DFT results

We ran Boltzmann transport with scattering in proportion to the density of states (r²SCAN's bands fitted to HSE06's, with spin-orbit coupling) on tetragonal LaScPd2BiSb [P-4m2, tetragonal] (temperature: 300, bands: hse06) and found that its Seebeck coefficient α (no doping, 300 K, 1/τ ∝ DOS) is 235 μV K⁻¹.

We ran HSE06 on orthorhombic SrHfO3 [Pnma, orthorhombic] and found that its calculated direct band gap is 5.86 eV and its calculated band gap with SOC is 5.75 eV. Measurements on SrHfO3 (Pnma) find a band gap of 6.1 eV (film, spectroscopic ellipsometry).

We ran r2SCAN on K2LiVO4 [P21/c] and found that its calculated band gap E_g is 4.37 eV.

When orthorhombic TaMo3 [Imma, orthorhombic] is calculated with r2SCAN, the theoretical density is 12.05 g cm⁻³, the energy above the convex hull of competing phases is 1 meV/atom, the atomization energy per atom is 6.35 eV/atom and the D(E_F) is 0.40 per eV per atom.

We ran r²SCAN+U on Lu3BiTi4O14 [R-3m] and found that its enthalpy of formation is -3.32 eV/atom.

We ran r2SCAN on Zr4C2SF2 [R3m] and found that its theoretical density is 5.89 g cm⁻³, its energy above the convex hull of competing phases is 5 meV/atom and its D(E_F) is 0.21 per eV per atom.

We ran r²SCAN+U on GdFeO3 [P63cm] (remark: the magnetic order is undecided) and found that its largest atomic magnetic moment is 6.85 μB, its magnetic polarization J is 0.00 T and its magnetic energy difference ΔE = E_other − E_FM (lowest-energy other order) is -68 meV per magnetic atom. In experiments on GdFeO3 (orthoferrite (perovskite), Pnma), the saturation magnetisation is 0.00942 T (298 K, weak net moment of canted antiferromagnet).

We ran HSE06 on monoclinic ordered Hg0.5Cd1.5InAsS2 [Pm, monoclinic] and found that its calculated band gap E_g is 0.70 eV.